When skutterudite IrAs3 is calculated with PBE+D3, the heat of formation is -0.4 eV/atom.
When cubic NiSe2 is calculated with DFT (PBE), the heat of formation is -0.2 eV/atom. Experiment gives it a formation enthalpy of -108.78 kJ/mol.
We ran r2SCAN meta-GGA on delta-AuSn [P63/mmc, No. 194] and found that its heat of formation is -0.1 eV/atom. In experiments on it, the formation enthalpy is -30.8 kJ/mol (solution calorimetry).
When Pb4Ga4GeS12 [P-421c] is calculated with revPBE, the heat of formation is -0.6 eV/atom.
When hP12-WB2 is calculated with r2SCAN meta-GGA, the heat of formation is -0.3 eV/atom.
When YCu intermetallic [Pm-3m, No. 221] is calculated with LAK, the heat of formation is -0.2 eV/atom. Experiment gives it a formation enthalpy of -39 kJ/mol.
We ran SCAN on Bi3O4Cl [C2/c, No. 15] and found that its heat of formation is -1.2 eV/atom.
When Zr5Ge3 (zirconium germanide) [P63/mcm, No. 193] is calculated with HSEsol, the heat of formation is -1.0 eV/atom.
We ran LAK on kyawthuite (BiSbO4) [C2/c] and found that its heat of formation is -1.5 eV/atom.
When Fe2P-type Pt2Ge [P-62m] is calculated with vdW-DF2, the heat of formation is -0.2 eV/atom.
When TlHgCl3 (thallium mercury chloride) [Pnma, No. 62] is calculated with vdW-DF3-opt2, the heat of formation is -0.9 eV/atom.
We ran DFT-LDA on Na2Ti2As2O [I4/mmm, No. 139] and found that its heat of formation is -1.4 eV/atom.